First-principles data

Formula, Symmetry, Theory, Cell volume per atom [Å³ per atom], measured
tetragonal Ba2In7Ge, P-4m2, DFT (r2SCAN), 30, -
orthorhombic Mn3Al4, Immm, DFT (r2SCAN), 14, -
hexagonal Sc3Ir2In3, P-62m, DFT (r2SCAN), 20, -
rhombohedral La4Ir2Se, R-3m, optB86b-vdW, 30, -
CuCrVS4, Imma, DFT (r2SCAN), 17, -
orthorhombic HfZrC, Imma, DFT (r2SCAN), 17, -
gray arsenic, R-3m, r²SCAN+rVV10, 22, "volume 21.33 Å³/atom (78 K, diffraction)"
tetragonal Zn2SbI, I-42d, DFT (r2SCAN), 31, -
monoclinic Sr3Mg2Sb4, C2/m, r²SCAN+rVV10, 32, -
monoclinic Sr3TiNb4O15, Pc, DFT (r2SCAN), 13, -
trigonal magnesium bismuthate, P-31m, hybrid DFT (HSE06), 13, -
defect chalcopyrite mercury gallium telluride, I-4, DFT (r2SCAN), 33, -
rhombohedral Y3Mg2CrS8, R-3m, DFT (r2SCAN), 23, -
tetragonal Ba2MoO4, I4/mmm, DFT (r2SCAN), 16, -
CaLaMgSbO6, Pc, r²SCANh, 12, -
perovskite holmium scandate, -, r²SCAN+rVV10, 12, volume 12.26 Å³/atom (diffraction)
cubic neodymium hexaboride, Pm-3m, DFT (r2SCAN), 10, volume 10.05 Å³/atom (diffraction)
orthorhombic NbSe5, Cmcm, r²SCAN+D4, 25, -
triclinic Sr3V3Sb2O14, P-1, DFT (r2SCAN), 15, -
kyawthuite (bismuth antimonate), C2/c, HSE06+D3, 13, "volume 12.86 Å³/atom (293 K, diffraction)"
tetragonal W5Ge3, I4/mcm, DFT (r2SCAN), 15, -
orthorhombic KTbZnO3, Cmcm, DFT (r2SCAN), 16, -
hexagonal CaLaAgF6, P-6, DFT (r2SCAN), 14, -
Tc2N, P63/mmc, DFT (r2SCAN), 11, -